Computed values

Ti2NbAl3 (space group #164) / PET-OMAD-S (machine-learned potential) / V/N: 16.1 Å³ per atom
In2B3P4As (space group #160) / r²SCAN / V/N: 17.2 Å³ per atom
BaMg5P4 (space group #164), [1-100] axis strained uniaxially by +0.75% / vdW-DF2 / V/N: 23.3 Å³ per atom
CdHg2TeSSe (space group #4) / GGA-PBEsol / V/N: 29.1 Å³ per atom
GeSi2 (space group #141), [100] axis strained uniaxially by +1% / GGA-PBEsol / V/N: 21.0 Å³ per atom
Pt4Cu3 (space group #146) / GGA-PBEsol / V/N: 13.6 Å³ per atom
NbRh (space group #10) / r²SCAN / V/N: 15.7 Å³ per atom [lab value: NbRh (P4/mmm): volume = 15.38 Å³/atom (diffraction)]
marcasite iron disulfide (space group #58), 4 GPa / r²SCAN / V/N: 13.2 Å³ per atom [lab value: FeS2 (Pnnm) at ambient pressure: volume = 13.61 Å³/atom (diffraction)]
VMo3Cu4Al4 (space group #107), 8 GPa / MACE-MPA-0 (machine-learned potential) / V/N: 13.4 Å³ per atom
Ti4ZrN4 (space group I4/m) / r²SCAN / V/N: 11.1 Å³ per atom
Sn2PbSi (space group P3m1), at 3 GPa / BEEF-vdW / V/N: 32.2 Å³ per atom
Rh2ZnAl (space group #225) / HSEsol / V/N: 12.9 Å³ per atom